## alpha-tin (Fd-3m, no. 227)
GGA-PBE results
V/N: 36.5 Å³/atom
experimental value: volume 34.19 Å³/atom (diffraction)